DFT results

| Formula | Symmetry | System | Functional | Remark | Result | experimental value |
|---|---|---|---|---|---|---|
| Pd₂TiO₆ | No. 136 | (110) slab | r2SCAN | - | work function 7.33 eV | - |
| Ag₃SbO₃ | No. 36 | - | r²SCAN+rVV10 | - | volume 15.0 Å³/atom | - |
| MnTi₂GeO₆ | No. 1 | - | r²SCAN+U | - | formation energy -2.61 eV/atom | - |
| Ti₂V₂C₇S₈ | No. 143 | double counting: fixed, bands: r2scan, kelvin: 600 | r²SCAN+DMFT at 600 K with a fixed double counting | - | magnetic ions' share of the states at the poorer edge of the gap by DMFT, taken as 0 if there is no gap or a wide band sets it 0.00 % | - |
| Nd₃Tb₃CrSbTe | No. 174 | - | PBEsol | - | volume 27.7 Å³/atom | - |
| MnGeTeO₆ | No. 102 | - | r²SCAN+U+rVV10 | - | magnetic moment 0.00 μB/atom | - |
| KFeSe₂ | No. 15 | - | r²SCAN+rVV10 | - | density 3.84 g/cm³; energy above competing phases 45 meV/atom; cohesive energy 3.68 eV/atom | - |
| Pr₄Mn₈GeSi₃C₄ | No. 6 | - | r2SCAN | - | formation energy -0.40 eV/atom | - |
| LiCaSb | No. 62 | - | r²SCAN+rVV10 | - | volume 24.2 Å³/atom | - |
| sodium metaborate | No. 122 | - | r²SCANh | - | volume 8.4 Å³/atom | NaBO2 (R-3c): volume 11.08 Å³/atom (diffraction) |
| LiHgInSb2 | R3m | - | r²SCAN+rVV10 | with spin-orbit coupling | energy above competing phases 42 meV/atom | - |
| BaCl2 | R-3m | (11-20) surface | r²SCAN+rVV10 | - | surface energy 0.20 J/m2 | - |
| Ge₂ClF₃ | No. 198 | (210) slab | r2SCAN | perhaps lowered by a distortion | surface energy 0.12 J/m2 | - |
| LiGaGeSiN4 | Pc | - | r²SCANh | - | formation energy -0.86 eV/atom | - |
| KSbTeO6 | P312 | - | r²SCAN+rVV10 | - | magnetic moment 0.00 μB/atom | - |
| ThZr₅Ni₂ | No. 11 | - | r2SCAN | - | bulk modulus 91 GPa | - |
| LiTi₂Co₂Rh₄Sn₃ | No. 164 | - | r2SCAN | - | largest atomic moment 1.47 μB; magnetisation 0.00 T; size of the spin polarisation at Fermi level 0.00 %; lead of parallel spins over the best other order -6 meV per magnetic atom | - |
| Y₂MgCo₅Ni₄ | No. 8 | - | r2SCAN | - | shear modulus 47 GPa; Young's modulus 127 GPa | - |
| Sc4ZrN2 | P21/m | - | r2SCAN | - | density 4.19 g/cm³; energy above competing phases 26 meV/atom; cohesive energy 5.72 eV/atom; states at Fermi level 0.53 per eV per atom | - |
| TlAgSn₂Te₂ | No. 156 | - | r²SCAN+rVV10 | - | magnetic moment 0.00 μB/atom | - |
| Y₂Pt₃Si | No. 194 | - | r2SCAN | - | formation energy -1.10 eV/atom | - |
| Mo₃O₅ | No. 147 | - | r²SCAN+U | - | volume 11.7 Å³/atom | - |
| CoRu₃Ga₄ | No. 123 | - | r2SCAN | - | magnetic moment 0.00 μB/atom | - |
| MgRu | No. 98 | - | r2SCAN | - | volume 17.4 Å³/atom | - |